orthorhombic ZrPtSb (Pnma)
functional: PBEsol
density of states within about 0.4 eV of the Fermi energy: 0.581 states/eV per atom

monoclinic Ge6Si5C5 (Cm)
functional: LDA
density of states within about 0.4 eV of the Fermi energy: 0.234 states/eV per atom

triclinic C16H15 (P-1), at p = 1 GPa
functional: r2SCAN+D4
remark: doubtful: the cell isn't fully relaxed
theoretical minimum vertical band gap: 1.248 eV

monoclinic Cs2SrSnGeTe4 (Cm)
functional: PBEsol
cell volume per atom: 37.9 Å3/atom

rhombohedral Ge3Ga2Se3Te3 (R3m)
functional: r2SCAN+rVV10
cell volume per atom: 24.9 Å3/atom

CuAgCdGeSe2Te2 (P1), +1% uniaxial strain along [010]
functional: HSE06
theoretical band-gap energy: 0.66 eV

tetragonal Y3Si2C2 (I4/mmm)
functional: SevenNet-l3i5 (machine-learned potential)
bulk modulus K: 102 GPa

cubic MgHfPd2 (Fm-3m)
functional: HSE06
density of states within about 0.2 eV of the Fermi energy: 0.457 states/eV per atom
mean Fermi speed: 7.426 10⁵ m/s
Voigt–Reuss–Hill shear modulus: 42.83 GPa
Hill-averaged Young's modulus: 116.2 GPa
elastic stiffness c11: 176.0 GPa
elastic stiffness c12: 114.7 GPa

monoclinic PAsTe3 (P2_1/m)
functional: r2SCAN
ΔE_f: 0.13 eV atom⁻¹

triclinic Zr10CrW (P-1)
functional: HISS
theoretical band-gap energy: 0.00 eV

rhombohedral Zr3TaNb8 (R3m), under biaxial strain of +1% in the (10-10) plane, other dimensions fixed
functional: PBEsol
density of states within about 0.4 eV of the Fermi energy: 1.467 states/eV per atom
E_strained − E_unstrained: 4.098 meV per atom
mean in-plane stress (negative in compression): 3.245 GPa

trigonal TaW3Se7Te (P3m1)
functional: r2SCAN+D3(BJ)
ΔE_f: -0.59 eV atom⁻¹

orthorhombic BaNiO2 (Cmcm), under biaxial strain of +2.4% in the (100) plane, other dimensions fixed
functional: LDA
average electron effective mass: 1.34 m₀

orthorhombic ordered Sn0.1Ge0.1Si0.8 (Imm2)
functional: GFN1-xTB (tight binding)
aggregate shear-wave velocity V_S: 3.559 km/s
Debye temperature Θ_D from the average sound velocity: 415.7 K

orthorhombic CuAg4 (Immm)
functional: SevenNet-l3i5 (machine-learned potential)
cell volume per atom: 16.9 Å3/atom

hexagonal Ru2B3 (P6_3/mmc), (11-20) plane strained biaxially by +1%
functional: PET-MAD-S 1.6 (machine-learned potential)
cell volume per atom: 9.5 Å3/atom
experimental value: unstrained Ru2B3 (P63/mmc): volume 9.36 Å³/atom (diffraction)

monoclinic Y3Hg4Al2 (C2/m)
functional: PBEsol
lowest zone-center optical phonon frequency (negative if imaginary): 33.56 cm^-1

cubic NiO (Fm-3m), (001) plane strained biaxially by -0.8%
functional: r2SCAN
remark: not the ground state
largest atomic spin magnetic moment: 1.692 μ_B
E_strained − E_unstrained: 1.732 meV per atom
mean in-plane stress (negative in compression): -3.594 GPa
experimental value: unstrained NiO (Fm-3m): ordered moment 2.2 μB (for Ni, 300 K, magnetic X-ray scattering)

Co2CrGaO6 (R3), -0.8% biaxial strain in the (0001) plane
functional: vdW-DF-C09
total magnetic moment per atom: 0.30 μB per atom

Heusler NbCo2Al, parallel spins
functional: PBEsol
a-axis lattice constant: 5.890 Å
crystallographic density D_x: 7.727 g/cm³
average nearest-neighbor distance ⟨d_NN⟩: 2.551 Å
experimental value: NbCo2Al (Fm-3m): a = 5.94 Å

EuCuSH (P4/nmm)
functional: PBEsol
theoretical band-gap energy: 0.00 eV

trigonal GeSb4Se7 (P-3m1)
functional: r2SCAN+rVV10
crystallographic density D_x: 5.859 g/cm³
average nearest-neighbor distance ⟨d_NN⟩: 2.812 Å
a-axis lattice constant: 4.019 Å
lattice parameter c: 22.54 Å
average of the 6 shortest interatomic distances from the Ge site: 2.810 Å

F (Fmmm)
functional: r2SCAN0
theoretical minimum vertical band gap: 7.375 eV

triclinic C8H8O2S2 (P-1)
functional: rVV10
cell volume per atom: 10.2 Å3/atom
experimental value: volume 10.90 Å³/atom (293 K, diffraction)

Ni2AgSn (Ama2), at 6 GPa
functional: HSE06
cell volume per atom: 14.0 Å3/atom

FeCo4Pt6Ni (Pmm2)
functional: HSEsol
density of states within about 0.4 eV of the Fermi energy: 0.379 states/eV per atom
DOS spin polarization near E_F: -39.56 %
largest atomic spin magnetic moment: 3.552 μ_B

orthorhombic C2H6IP (Pbca)
functional: HSE06+D3
cell volume per atom: 14.1 Å3/atom

AgNi2AlTe4 (I-42m)
functional: vdW-DF-cx
density of states within about 0.2 eV of the Fermi energy: 0.677 states/eV per atom

triclinic Co2FePtNi4Pd4 (P1)
functional: PBEsol
crystallographic density D_x: 11.41 g/cm³
average nearest-neighbor distance ⟨d_NN⟩: 2.536 Å
a-axis lattice constant: 5.206 Å
lattice constant b: 5.231 Å
lattice parameter c: 6.333 Å
average of the 12 shortest interatomic distances from the Co site: 2.607 Å

rhombohedral VGaO3 (R3c)
functional: MACE-MPA-0 (machine-learned potential)
elastic stiffness c44: 58.58 GPa
Hill-averaged Poisson ratio: 0.341
polycrystalline longitudinal sound velocity: 7.209 km/s
aggregate shear-wave velocity V_S: 3.544 km/s
Debye temperature Θ_D from the average sound velocity: 543.5 K

YFe2C2 (I4/mmm)
functional: PET-OMat-S (machine-learned potential)
ΔE_f: -0.28 eV atom⁻¹

alpha-tetrathiafulvalene (C6H4S4) (P21/c)
functional: r2SCAN+D3(BJ)
lowest zone-center optical phonon frequency (negative if imaginary): 39.46 cm^-1